Calculated properties

ordered Sn0.5Ge0.5S in Cmc2_1, orthorhombic | vdW-DF-cx | formation energy: -0.59 eV/atom
MoW4Ge3Si7 in Cm | PET-OMat-S (machine-learned potential) | bulk modulus: 197 GPa
LaYTe6, sheet, +3% biaxial strain in its plane | PET-OMat-S (machine-learned potential) | energy relative to the unstrained cell: 21.68 meV/atom | mean in-plane stress, positive in tension: 4.383 N/m
cubic germanium(II) telluride in Fm-3m, cubic, biaxially strained by +3% in the (001) plane, cell otherwise fixed | PBEsol | mean distance to the nearest neighbour: 2.946 Å | shortest distance from Ge to its first shell of neighbours: 2.946 Å | longest distance from Ge to its first shell of neighbours: 3.042 Å
KCaCrF6 in P321 | r2SCAN | largest spin moment on one atom: 2.870 μB
FeCoPdNi in Pmmm, orthorhombic, +3% axial strain along [010] at fixed cross-section | PBE | magnetic moment: 1.42 μB/atom [observed: unstrained Fe0.25Co0.25Ni0.25Pd0.25 (alloy, Fm-3m): saturation moment per atom = 1.478 μB (magnetization isotherm at 50 K)]
hcp copper, at 6 GPa | PBE | volume: 11.5 Å³/atom [observed: Cu (Fm-3m) at ambient pressure: volume = 11.79 Å³/atom (293 K, diffraction)]
Hg5SSe2Te2 in R3m | PBEsol (remark: without LO-TO splitting) | highest zone-center phonon: 239 cm-1
L10 MnGa | PBE | volume: 13.5 Å³/atom
TiSiC2 in P3m1, trigonal | r2SCAN (remark: doubtful: it includes the strain energy of another functional's geometry) | formation energy: -0.24 eV/atom
TiAl in P-6m2, +2% biaxial strain in the (0001) plane | PBE | lowest optical phonon at the zone centre (negative if imaginary): 182.2 cm⁻¹
In2Ga4P5As in Cm, monoclinic, under uniaxial strain of -3.6% in the [100] direction | PBE+D3(BJ) (remark: doubtful) | electron effective mass: 0.11 m_e